Computed values

crystal & symmetry & case & method & remark & theoretical band gap [eV] & lab value \\
\hline
CrFe2Pt & I-4m2 & - & DFT (LDA) & doubtful & 0.0 & - \\
Y₄LaIn₃O₁₂ & P-1 & - & evGW0@r2SCAN & - & 4.5 & - \\
Y₆UO₁₂ & R-3 & - & HISS & - & 4.7 & - \\
C₃H₃BrN₂O₃ & P2₁/m & (001) plane strained biaxially by -1% & HISS & - & 4.7 & - \\
gold trichloride & P2₁/c & at a pressure of 8 GPa & evGW0@PBEsol & - & 2.5 & - \\
CTe2 & Cmce & - & LDA (VWN) & - & 0.5 & - \\
Ni5GaP & P4/mmm & - & LDA (VWN) & - & 0.0 & - \\
PtS₂F₂ & C2/m & at a pressure of 3 GPa & rev-vdW-DF2 & - & 0.0 & - \\
V₃Mn₂ReCo₃Pt₃ & P-1 & (100) plane strained biaxially by +0.75% & DFT-PBEsol & doubtful & 0.0 & - \\
CO2 & Pbcn & - & DD-RSH-CAM & - & 12.5 & - \\
tetragonal barium molybdate & - & - & DD-r2SCANH & - & 7.0 & band gap = 4.43 eV (Urbach fit of absorption edge) \\
CaH₂Se₂ & P-3m1 & in the unit cell of CaH₂S₂ & DFT-r2SCAN & - & 2.9 & - \\
15R-ZnS & R3m & - & LAK & - & 3.1 & ZnS (phase not stated): band gap = 3.8 eV (direct) \\
AuSn₄Sb & R-3m & - & DFT-PBEsol & - & 0.0 & - \\
Pt₆CoSi₇ & P4/mmm & - & DFT-HSE06 & - & 0.0 & - \\
CsCl-type YAs & Pm-3m & - & DFT (LDA) & - & 0.0 & - \\